Simulation summary

PBEsol predicts that RuCoPdSi$_6$ in Imm2 has a cell volume per atom of 14.2 Å³ per atom.
vdW-DF2 predicts that BC$_2$N in P222$_1$ (at 2 gigapascals) has a cell volume per atom of 6.3 Å³ per atom.
r2SCAN gives Ag3Sb in Pmm2 (-2% biaxial strain in the (100) plane) a unit-cell edge length a of 3.298 Å, a b lattice parameter of 4.617 Å, a lattice parameter c of 5.136 Å, a ρ$_{calc}$ of 9.457 g/cm^3, a ⟨d$_{NN}$⟩ of 2.904 Å and a shortest bond length from Ag to its first coordination sphere of 2.878 Å. In the lab, Ag3Sb (Pmm2) shows a = 2.979, b = 4.813, c = 5.215 Å (diffraction, on the paper's own axes). In the lab, unstrained Ag3Sb (dyscrasite, Pmm2) shows a density of 9.72 g/cm³ (calculated from X-ray cell).
MACE-MPA-0 (machine-learned potential) gives CoVSi$_2$ in P2$_1$ a compression modulus of 190 GPa.
PBEsol gives In$_2$GaP$_3$ in I$\bar{4}$m2 a ρ$_{calc}$ of 4.612 g/cm^3, a ⟨d$_{NN}$⟩ of 2.460 Å, a unit-cell edge length a of 4.044 Å, a lattice parameter c of 17.27 Å and a P-site bond length averaged over the 4 nearest neighbours of 2.484 Å.
GFN1-xTB (tight binding) gives PtSe$_2$ in Pa$\bar{3}$ a density of states N(E) averaged over approximately E$_F$ ± 0.4 eV of 0.470 states/eV per atom.
PET-MAD-S 1.6 (machine-learned potential) gives RuCo$_2$NiSi$_8$ in P4/mmm (at 4 gigapascals) a cell volume per atom of 12.9 Å³ per atom.
r2SCAN gives W$_2$Hf$_3$C$_5$ in I$\bar{4}$m2 a ρ$_{calc}$ of 11.06 g/cm^3, a ⟨d$_{NN}$⟩ of 2.083 Å, a unit-cell edge length a of 3.408 Å, a lattice parameter c of 24.89 Å and a Hf-site bond length averaged over the 4 nearest neighbours of 2.162 Å.